When the (110) Cu$_{2}$HfS$_{3}$ surface [C2/m, monoclinic] (10.8 Å thin film) is calculated with HSE06, the calculated band gap is 1.82 eV. When ReFe [Pmma, orthorhombic] is calculated with HSE06, the calculated band gap is 0.00 eV. We ran MS-PBEl on Pd$_{4}$Cd$_{5}$ [I4/mmm, tetragonal] and found that its calculated band gap is 0.00 eV. We ran optB88-vdW on SnGeSeS [Pc] and found that its calculated band gap is 0.99 eV. We ran HSE06 on Sr$_{2}$TeSe$_{5}$ [Cmm2, orthorhombic] and found that its calculated band gap is 1.83 eV. We ran HSEsol+SOC on LaIrSbO [P4/nmm, tetragonal] and found that its calculated band gap is 0.00 eV. When Mo$_{2}$IrNiGe$_{2}$ [P-4m2, tetragonal] is calculated with HSEsol, the calculated band gap is 0.00 eV. When InGaSe2 [Pmma] is calculated with r²SCAN+D3(BJ), the calculated band gap is 1.06 eV. We ran GW (G0W0@r²SCAN) on the (100) K$_{2}$MgSnTe$_{4}$ surface [I-42m, tetragonal] (4.3 Å thin film) and found that its calculated band gap is 4.30 eV. When the (110) surface of YAg2Al [Fm-3m] (7.1 Å film) is calculated with HSE06, the calculated band gap is 0.00 eV. We ran HSE06@PBE on wurtzite gallium monophosphide [P6$_{3}$mc, hexagonal] and found that its calculated band gap is 2.14 eV. In experiments on GaP (P63mc), the band gap is 2.19 eV (nanostructure, film, 10 K, photoluminescence excitation). When a 2D sheet of HgTeCl [P-1, triclinic] (4 layers thick) is calculated with HSE06+D3, the calculated band gap is 1.46 eV.